First-principles data

According to DFT (PBEsol), Mg₂GaSi [No. 38] has a Poisson's ratio (Hill average) of 0.292, a longitudinal speed of sound in a polycrystal of 5.559 km/s, a transverse speed of sound in a polycrystal of 3.013 km/s and an elastic Debye temperature of 374.7 K.

At the DFT (PBEsol) level, NbWSiP [No. 44] shows a Poisson's ratio (Hill average) of 0.274, a longitudinal speed of sound in a polycrystal of 6.332 km/s, a transverse speed of sound in a polycrystal of 3.535 km/s and an elastic Debye temperature of 473.3 K.

According to DFT (LDA), zincblende CdTe [No. 216] has a Poisson's ratio (Hill average) of 0.353, a longitudinal speed of sound in a polycrystal of 3.319 km/s, a transverse speed of sound in a polycrystal of 1.580 km/s and an elastic Debye temperature of 164.8 K. Experiment gives it a Poisson's ratio of 0.41 (zincblende), a longitudinal speed of sound of 3.4 km/s (zincblende, 300 K), a transverse speed of sound of 1.7 km/s (zincblende, 300 K) and a Debye temperature of 163 K (zinc blende, from elastic constants).

According to DFT (PBEsol), CaLaIrIn [Amm2] has a Poisson's ratio (Hill average) of 0.315, a longitudinal speed of sound in a polycrystal of 3.459 km/s, a transverse speed of sound in a polycrystal of 1.798 km/s and an elastic Debye temperature of 202.1 K.

According to DFT (PBEsol), PtCu₂Al [No. 10] has a Poisson's ratio (Hill average) of 0.340, a longitudinal speed of sound in a polycrystal of 4.921 km/s, a transverse speed of sound in a polycrystal of 2.423 km/s and an elastic Debye temperature of 344.3 K.

At the hybrid DFT (HSE06) level, Ni₄InGe₃ [No. 229] shows a Poisson's ratio (Hill average) of 0.440, a longitudinal speed of sound in a polycrystal of 4.342 km/s, a transverse speed of sound in a polycrystal of 1.426 km/s and an elastic Debye temperature of 204.6 K.

At the DFT (PBEsol) level, Hf₃Ga [No. 223] shows a Poisson's ratio (Hill average) of 0.265, a longitudinal speed of sound in a polycrystal of 4.033 km/s, a transverse speed of sound in a polycrystal of 2.282 km/s and an elastic Debye temperature of 280.9 K.

According to DFT (PBEsol), Lu₃ZrO [No. 221] has a Poisson's ratio (Hill average) of 0.287, a longitudinal speed of sound in a polycrystal of 3.773 km/s, a transverse speed of sound in a polycrystal of 2.063 km/s and an elastic Debye temperature of 251.2 K.

According to DFT (PBEsol), CuPF₆ [No. 225] has a Poisson's ratio (Hill average) of 0.451, a longitudinal speed of sound in a polycrystal of 4.070 km/s, a transverse speed of sound in a polycrystal of 1.211 km/s and an elastic Debye temperature of 170.6 K.

According to DFT (PBEsol), rocksalt LaP has a Poisson's ratio (Hill average) of 0.253, a longitudinal speed of sound in a polycrystal of 5.128 km/s, a transverse speed of sound in a polycrystal of 2.949 km/s and an elastic Debye temperature of 326.3 K.

At the vdW-DF3-opt1 level, Pt₇Te [No. 225] shows a Poisson's ratio (Hill average) of 0.442, a longitudinal speed of sound in a polycrystal of 3.765 km/s, a transverse speed of sound in a polycrystal of 1.215 km/s and an elastic Debye temperature of 163.1 K.

At the hybrid DFT (HSE06) level, ZrCo₃B [No. 221] shows a Poisson's ratio (Hill average) of 0.294, a longitudinal speed of sound in a polycrystal of 6.849 km/s, a transverse speed of sound in a polycrystal of 3.699 km/s and an elastic Debye temperature of 551.1 K.

According to DFT (PBEsol), MoCo₂ [No. 71] has a Poisson's ratio (Hill average) of 0.307, a longitudinal speed of sound in a polycrystal of 6.528 km/s, a transverse speed of sound in a polycrystal of 3.445 km/s and an elastic Debye temperature of 504.8 K.

At the DFT (PBEsol) level, SrHe2TiF6 [Fm-3m] shows a Poisson's ratio (Hill average) of 0.333.

At the DFT (r2SCAN) level, zincblende GaP shows a Poisson's ratio (Hill average) of 0.230, a Vickers hardness (empirical estimate) of 8.797 GPa, a longitudinal speed of sound in a polycrystal of 6.340 km/s, a transverse speed of sound in a polycrystal of 3.753 km/s and an elastic Debye temperature of 454.4 K. As measured, it has a Poisson's ratio of 0.31 (single crystal), a nanoindentation hardness of 10.9 GPa (load 0.01 N), a longitudinal speed of sound of 6.32 km/s (298 K), a transverse speed of sound of 3.75 km/s and a Debye temperature of 446 K (300 K).

According to DFT (PBEsol), HfAuIn [No. 216] has a Poisson's ratio (Hill average) of 0.300, a longitudinal speed of sound in a polycrystal of 4.044 km/s, a transverse speed of sound in a polycrystal of 2.163 km/s and an elastic Debye temperature of 257.5 K.

According to DFT (PBEsol), TiCuAl₆ [No. 225] has a Poisson's ratio (Hill average) of 0.263, a longitudinal speed of sound in a polycrystal of 7.079 km/s, a transverse speed of sound in a polycrystal of 4.016 km/s and an elastic Debye temperature of 537.9 K.

At the DFT (PBEsol) level, Cu₃SbS₄ [No. 215] shows a Poisson's ratio (Hill average) of 0.363, a longitudinal speed of sound in a polycrystal of 4.883 km/s, a transverse speed of sound in a polycrystal of 2.266 km/s and an elastic Debye temperature of 284.9 K.

At the DFT (r2SCAN) level, Mn6Ga2SnSi3 [Cmmm] (remark: doubtful: it relaxed to a cell whose proportions differ from the given one's by over 8%) shows a Poisson's ratio (Hill average) of 0.200, a longitudinal speed of sound in a polycrystal of 4.442 km/s, a transverse speed of sound in a polycrystal of 2.719 km/s and an elastic Debye temperature of 373.8 K.

According to DFT (PBEsol), TiIrPtFe [No. 47] has a Poisson's ratio (Hill average) of 0.247, a longitudinal speed of sound in a polycrystal of 5.145 km/s, a transverse speed of sound in a polycrystal of 2.984 km/s and an elastic Debye temperature of 412.8 K.

According to DFT (PBEsol), YRhAuIn [No. 47] has a Poisson's ratio (Hill average) of 0.376, a longitudinal speed of sound in a polycrystal of 3.878 km/s, a transverse speed of sound in a polycrystal of 1.731 km/s and an elastic Debye temperature of 217.4 K.

According to DFT (PBEsol), Ti₃Ga [No. 223] has a Poisson's ratio (Hill average) of 0.271, a longitudinal speed of sound in a polycrystal of 6.208 km/s, a transverse speed of sound in a polycrystal of 3.480 km/s and an elastic Debye temperature of 461.1 K. Experiment gives Ti3Ga (P63/mmc) a Debye temperature of 430 K (polycrystal, calorimetric, specific heat).

At the DFT (PBEsol) level, CaBe₃ [No. 194] (remark: doubtful) shows a Poisson's ratio (Hill average) of 0.235.

At the DFT (PBEsol) level, Hf₂ZnGa [No. 38] shows a Poisson's ratio (Hill average) of 0.272, a longitudinal speed of sound in a polycrystal of 4.400 km/s, a transverse speed of sound in a polycrystal of 2.462 km/s and an elastic Debye temperature of 312.2 K.